- VSSe, nanosheet, two monolayers in the same orientation, selenium above vanadium: revPBE net magnetic moment 0.2 μB/atom
- In2B2N2SbAs in R3m, 1 + 1 superlattice: PET-OMat-S (machine-learned potential) elastic constant C44 34.48 GPa
- InBPSb in P3m1: PET-MAD-S 1.6 (machine-learned potential) elastic Debye temperature 333.2 K
- Si, nanosheet, 2L, θ = 0°, Si-over-hollow registry: HSE06 work function 5.0 eV
- Mg₂Ca₂As₂IBr in Pmm2, superlattice period 1 + 1: PBE+D3 volume 35 Å³/atom
- SnSSe, sheet, two layers, turned 180°, Se over S: revPBE+D3 (remark: doubtful) electron affinity 6.1 eV
- MnCoPt2Pd2Ni2 in Pmmm, 2 + 2 superlattice: PBEsol formation energy -0.1 eV/atom
- NbWS4 in P-6m2: PBE (remark: doubtful) density of states within about 0.4 eV of the Fermi level 0.360 states/eV per atom
- NbMoS4 in P-6m2: r2SCAN (remark: doubtful: it includes the strain energy of another functional's geometry) formation energy -1.1 eV/atom
- ordered Sc₀.₅Al₀.₅N in P3m1: B3PW91 calculated band gap 5.0 eV
- ZrS2, sheet: PBE+rVV10L ionization energy 6.4 eV
- SnSb in P6/mmm, superlattice period 3 + 3: SevenNet-0 (machine-learned potential) volume 29 Å³/atom; vs measured: SnSb (Fm-3m): volume = 28.79 Å³/atom (diffraction)
- MoSe₂, nanosheet: LDA ionization energy 5.6 eV
- PbCl₂, nanosheet, bilayer, 0° twist, Cl atop Cl: LDA electron affinity 4.4 eV
- GeSb₂S₄, nanosheet, untwisted bilayer, S over a subsurface S site of the other layer: rev-vdW-DF2 lattice constant a 3.851 Å, mean distance to the nearest neighbour 2.658 Å, height between the outermost atoms 22.74 Å, spacing of the two layers' centres 12.71 Å
- NbO₂F in P4/mmm: PBEsol volume 15 Å³/atom